Computed values

[r2SCAN+rVV10] Y4IrI5 in C2/m: cell volume per atom = 33.9 Å3/atom
[r²SCAN] TaO2(ClO2) in P2_1: cell volume per atom = 15.0 Å3/atom
[r²SCAN] InGe3Si6 in I-4m2, no spin: cell volume per atom = 22.1 Å3/atom
[r2SCAN+rVV10] Cs3Sn2H4F7 in C2/m: cell volume per atom = 22.6 Å3/atom
[HSE] Ga2Se3 in C2/m: cell volume per atom = 22.9 Å3/atom; vs expt.: Ga2Se3 (Cc): volume 24.56 Å³/atom (diffraction)
[r2SCAN+rVV10] LuAgCd2Te4 in I-42m: cell volume per atom = 35.1 Å3/atom
[r2SCAN+U] Li2FeIO6 in R-3: cell volume per atom = 10.0 Å3/atom
[r²SCAN] Li2CoBeP2 in P-4m2: cell volume per atom = 12.7 Å3/atom
[r2SCAN+U] LiCrF4 in Cmmm: cell volume per atom = 10.6 Å3/atom
[r²SCAN] MgSc6S8 in R3m: cell volume per atom = 18.8 Å3/atom
[r²SCAN] CeSnN in P4/nmm: cell volume per atom = 22.6 Å3/atom
[r²SCAN] NaMo6Se2S6 in R-3: cell volume per atom = 19.4 Å3/atom
[HSE] Ga2SbSeBr in Pmn21: cell volume per atom = 31.7 Å3/atom
[r²SCAN] BaAl2O4 in R3: cell volume per atom = 15.9 Å3/atom; vs expt.: BaAl2O4 (P6322): volume 14.88 Å³/atom (diffraction)
[HSE06+D3] AgNO2 in Imm2: cell volume per atom = 14.1 Å3/atom; vs expt.: volume 14.10 Å³/atom (diffraction)
[r²SCAN] CaGa2As2 in R-3m: cell volume per atom = 22.9 Å3/atom
[r²SCAN] AgGaGeSe4 in I-4: cell volume per atom = 25.5 Å3/atom
[r²SCAN] ScHfOsAl in F-43m: cell volume per atom = 17.7 Å3/atom
[GGA-PBE] PaPtP in P-6m2: cell volume per atom = 19.1 Å3/atom
[GGA-PBE] Be2Ti3N4 in R-3m: cell volume per atom = 8.6 Å3/atom
[optB86b-vdW] GeAs2Te4 in R-3m: cell volume per atom = 27.9 Å3/atom
[r²SCAN] PaSe in Fm-3m, no spin: cell volume per atom = 23.6 Å3/atom
[r2SCAN+rVV10] CuGaSi2As4 in I-4: cell volume per atom = 20.8 Å3/atom
[r2SCAN+rVV10] ScCuAs2 in P4/nmm: cell volume per atom = 16.7 Å3/atom
[r2SCAN+rVV10] LuCu2Si2 in I4/mmm: cell volume per atom = 14.9 Å3/atom
[r²SCAN] RbB3O5 in P2_12_12_1: cell volume per atom = 12.5 Å3/atom; vs expt.: volume 12.39 Å³/atom (diffraction)
[r2SCAN+rVV10] CaBeI4 in I4_1/a: cell volume per atom = 33.3 Å3/atom
[r2SCAN+rVV10] CdZnSi2As4 in I-42m: cell volume per atom = 22.4 Å3/atom
[r²SCAN] LiHfF5 in C2/c: cell volume per atom = 14.8 Å3/atom
[DFT-LDA] BaOs2As2 in I4/mmm: cell volume per atom = 20.5 Å3/atom
[r2SCAN+rVV10] Y3Pd2Si3 in Cmcm: cell volume per atom = 19.4 Å3/atom
[r²SCAN] CsNaAg2Te2 in I4/mcm: cell volume per atom = 35.4 Å3/atom